DFT results

When tetragonal CsAuC2 (P4/mmm) is calculated with HSE06, the volume is 30.5 A^3/atom.
When the neutral nitrogen interstitial in tetragonal Mn2CoGe (P4/mmm) (32-site supercell) is calculated with PBEsol+DMFT, the largest long-lived d-shell local moment in the paramagnetic state is 2.515 Bohr magnetons and the largest instantaneous d-shell moment m_inst is 2.951 Bohr magnetons.
When the (100) surface of MgZr (P4/nmm) (9.2 Å film) is calculated with vdW-DF3-opt1, the workfunction is 3.58 eV.
When neutral interstitial sulfur in orthorhombic ordered PbS0.5Se0.5 (Pmmm) (24-site supercell) is calculated with HSE03, the theoretical largest eigenvalue gap in the neighborhood of the Fermi level is 0.586 eV and the theoretical energy separation between the highest filled and lowest empty states is 0.586 eV. In experiments on undoped PbS0.5Se0.5 (alloy, Fm-3m), the band gap is 0.33 eV (300 K).
We ran TPSS on the neutral oxygen interstitial in trigonal PdS (P-3m1) (+2% biaxial (0001) strain, 36-atom supercell, Pd-rich conditions) (remark: doubtful: it includes the strain energy of another functional's geometry) and found that its E_form is 0.45 eV.
We ran r2SCAN on ZrRu35 (P-6m2) and found that its unit cell dimension a is 8.146 Å and its c-axis lattice parameter is 8.573 Å.
We ran WC on tetragonal MgSc2Hf(110) surface (P4/mmm) (4.5 Å thick film) and found that its density of states N(E) averaged over approximately EF ± 0.2 eV is 1.331 states/eV per atom.
When CdMo11Ir4 (P1) (middle pair) is calculated with PET-OMat-S (machine-learned potential), the E_int of the pair (< 0 for attraction) is 0.116 eV.
We ran r2SCAN on monoclinic SiC (Cm) and found that its density of states N(E) averaged over approximately EF ± 0.4 eV is 0.071 states/eV per atom.
When orthorhombic ZrIr2Si(001) surface (Cmcm) (10.3 Å thick film) is calculated with v2-sregTM, the workfunction is 4.49 eV.
We ran HSE06+D3(BJ) on a 2D sheet of monoclinic Hf3TaS2Se6 (P2/m) (layer number N = 1) and found that its workfunction is 4.99 eV.
We ran HSE06 on a neutral Hf vacancy (site 1 of 2) in Hf4MoC3N2 (R-3m) (30-atom cell) and found that its density of states N(E) averaged over approximately EF ± 0.4 eV is 0.172 states/eV per atom.